{"compound": "V-Re compound V8Re", "space_group": "I4/mmm", "method": "PBEsol", "average volume per atom [Å3/atom]": 13.1}
{"compound": "lanthanum platinum zinc antimonide La2Pt3ZnSb4", "space_group": "P-4m2", "method": "MACE-MPA-0 (machine-learned potential)", "average volume per atom [Å3/atom]": 23.4}
{"compound": "barium titanium selenide (BaTiSe3)", "space_group": "P3m1", "method": "PBEsol", "average volume per atom [Å3/atom]": 26.1}
{"compound": "zinc manganese titanium oxide ZnMn2TiO6", "space_group": "R3", "system": "-0.75% isotropic strain within the (0001) plane", "method": "PET-OMat-S (machine-learned potential)", "average volume per atom [Å3/atom]": 10.7}
{"compound": "Na2VS2F", "space_group": "C2/m", "method": "PBEsol", "average volume per atom [Å3/atom]": 15.6}
{"compound": "Ni-Cu-Al compound NiCu10Al3", "space_group": "P3m1", "system": "under 16 GPa pressure", "method": "r²SCAN", "average volume per atom [Å3/atom]": 11.1}
{"compound": "K2RuO2F4", "space_group": "C2/m", "method": "PBEsol", "remark": "doubtful: two programs disagree under PBEsol", "average volume per atom [Å3/atom]": 14.2}
{"compound": "HfGeW2Si2", "space_group": "Amm2", "method": "HSE06", "average volume per atom [Å3/atom]": 15.4}
{"compound": "Zr4O2SbS", "space_group": "P-6m2", "method": "HISS", "average volume per atom [Å3/atom]": 15.8}
{"compound": "InTe", "space_group": "Fm-3m", "system": "+1% uniaxial strain along [110]", "observed": "unstrained InTe (Fm-3m): volume 29.22 Å³/atom (diffraction)", "method": "r²SCAN", "average volume per atom [Å3/atom]": 30.3}
{"compound": "thallium nickel aluminum fluoride TlNiAlF6", "space_group": "P312", "system": "+3.6% isotropic strain within the (0001) plane", "method": "MACE-MPA-0 (machine-learned potential)", "average volume per atom [Å3/atom]": 16.9}
{"compound": "Hf-Zr-In compound HfZr6In", "space_group": "Amm2", "system": "+1.6% uniaxial deformation along [001]", "method": "PET-OMat-S (machine-learned potential)", "average volume per atom [Å3/atom]": 23.0}
{"compound": "LuInOSe2", "space_group": "P4/nmm", "method": "r²SCAN", "average volume per atom [Å3/atom]": 20.7}
{"compound": "Hf2ZrGeO8", "space_group": "Cmmm", "method": "MACE-MPA-0 (machine-learned potential)", "average volume per atom [Å3/atom]": 12.1}
{"compound": "SrLaInO4", "space_group": "I4mm", "method": "r²SCAN", "average volume per atom [Å3/atom]": 15.3}
{"compound": "Nb2AlN", "space_group": "P63/mmc", "system": "-1.2% biaxial strain in the (10-10) plane", "method": "r²SCAN", "average volume per atom [Å3/atom]": 13.8}